DFT results

According to DFT (PBEsol), BiRe2O6 (space group C2/c) has a phonon-limited resistivity at 300 K along the best direction of 26.87 μΩ cm, a ratio of the highest to the lowest resistivity by direction of 9.92, a phonon-limited resistivity at 77 K by Ziman's formula of 2.34 μΩ cm, a rise of the phonon-limited resistivity with temperature at 300 K of 0.491 % per K, a Drude lifetime of the electrons at 300 K of 21.3 fs and a plasma energy in PBEsol of 2.41 eV.

According to r2SCAN meta-GGA, LiZr3TaN6 (space group No. 43) has a volume of 12.4 Å³/atom.

According to r2SCAN meta-GGA, the WReSi2 (10-10) surface (space group No. 187) has a surface energy of 2.72 J/m2.

According to r2SCAN meta-GGA, the TaSi2 (102) surface (space group No. 139) has a surface energy of 2.12 J/m2.

According to strained cells' levels (r²SCAN, without spin-orbit coupling), CaPb4Te5 (space group No. 87) (temperature: 600, bands: hse06, carriers: holes, doping: 19) has a holes' deformation potential of 1.9 eV.

At the r²SCAN, from the elastic constants level, ZnAlON (space group R3m) shows a longitudinal sound speed of a polycrystal of 7.96 km/s, a shear sound speed of a polycrystal of 4.28 km/s and a Debye temperature from the elastic constants of 630 K.

According to r²SCAN+U, YMnFeO5 (space group No. 55) has a shear modulus of 87 GPa and a Young's modulus of 226 GPa.

At the r²SCAN+rVV10 level, the (001) surface of K2MoO4 (space group C2/m) (another cut) shows a surface energy of 0.46 J/m2.

According to r2SCAN meta-GGA, ScZr2N3 (space group No. 186) has a highest zone-centre line's slope with pressure of 3.38 cm⁻¹ per GPa, a highest zone-centre line's Grüneisen parameter of 1.34, a highest Raman-active line's slope with pressure of 3.46 cm⁻¹ per GPa, a least Grüneisen parameter of a zone-centre line above 50 cm⁻¹ of 1.23 and a bulk modulus under hydrostatic pressure of 241 GPa.

At the r2SCAN meta-GGA level, Ti3Co2Cu2Sb4 (space group No. 160) (remark: the magnetic order is undecided) shows a net moment of 0.03 μB/atom.

At the Meep, on r²SCAN level, ordered Sc3Ru4In0.8Ga0.2 (space group No. 87) (gap: HSE06) shows a mask's difference in best focus between two pitches of 11.3 nm and a contrast of the mask's dense lines of 92.2 %.

According to r2SCAN meta-GGA, the Cs2ZrTe3 (100) surface (space group No. 14) has a surface energy of 0.15 J/m2.

According to r2SCAN meta-GGA, WSiC2 (space group No. 186) has a bulk modulus of 293 GPa.

At the rev-vdW-DF2 level, Hg5S4O14 (space group C2) shows a volume of 15.9 Å³/atom.

At the r²SCAN+U level, Ga2AlV3O12 (space group No. 12) shows an energy of formation of -2.42 eV/atom.

At the r2SCAN meta-GGA level, Ni3B (space group No. 62) shows a bulk modulus of 251 GPa.

At the r2SCAN meta-GGA level, ScZrTe3 (space group No. 44) shows a root-mean-square Fermi velocity of 4.87 10⁵ m/s, a plasma frequency along a of 3.69 eV, a plasma frequency along b of 3.32 eV and a plasma frequency along c of 2.08 eV.

At the r2SCAN meta-GGA level, the GeSeS (100) surface (space group No. 24) shows an ionization energy of 5.93 eV.

At the r2SCAN meta-GGA level, diaspore (AlO(OH)) (space group No. 62) (remark: without LO-TO splitting) shows a top optical phonon of 3131 cm-1. In experiments on AlO(OH) (boehmite, orthorhombic, Cmc21), the highest zone-centre phonon is 3290 cm⁻¹ (powder, 300 K, FTIR).

According to r2SCAN meta-GGA, Sc2Sb (space group No. 129) has a volume of 23.2 Å³/atom. Measurements on it find a volume of 23.09 Å³/atom (293 K, diffraction).

At the r2SCAN meta-GGA level, BaGe (space group No. 63) shows a bulk modulus of 32 GPa.

At the r2SCAN meta-GGA level, LiBeAs (space group No. 129) shows an energy of formation of -0.58 eV/atom.

According to a learned potential, quasi-harmonic to first order, on a structure that the potential relaxed and DFT didn't, MgNi (space group No. 227) has a mean linear thermal expansion at 300 K by a learned potential of 14.3 10⁻⁶/K, a mean linear thermal expansion from 300 to 1000 K by a learned potential of 15.2 10⁻⁶/K, a mean Grüneisen parameter at 300 K by a learned potential of 1.34, a thermal pressure coefficient at 300 K by a learned potential of 3.40 MPa/K, a thermal expansion along a at 300 K by a learned potential of 14.3 10⁻⁶/K and a thermal expansion along b at 300 K by a learned potential of 14.3 10⁻⁶/K.

At the r2SCAN meta-GGA level, GeSb3O6 (space group P21) shows a bulk modulus of 27 GPa.

At the r²SCAN+rVV10 level, the thiospinel CoRh2S4 (331) surface (space group No. 227) shows a surface energy of 1.40 J/m2.

At the r²SCAN+rVV10 level, GeP3 (space group No. 166) shows a bulk modulus of 57 GPa.

At the r2SCAN meta-GGA level, CsNaCaI3Br (space group No. 36) shows a net moment of 0.00 μB/atom.

According to r²SCAN+U, the KNi2CoO6 (001) surface (space group No. 15) (non-spin-polarized) has a surface energy of 0.43 J/m2.

According to r2SCAN meta-GGA, CsYNi4Hf4Te10 (space group Cm) has a volume of 36.6 Å³/atom.

At the r2SCAN meta-GGA level, the Sr2CaOs9Pt3Sb36 (02-21) surface (space group No. 147) shows a surface energy of 0.98 J/m2.

According to r2SCAN meta-GGA, ordered In0.5Al0.5Sb (space group No. 122) has an energy of formation of -0.26 eV/atom.

According to r2SCAN meta-GGA, Ba4YN3 (space group R-3m) has a net moment of 0.00 μB/atom.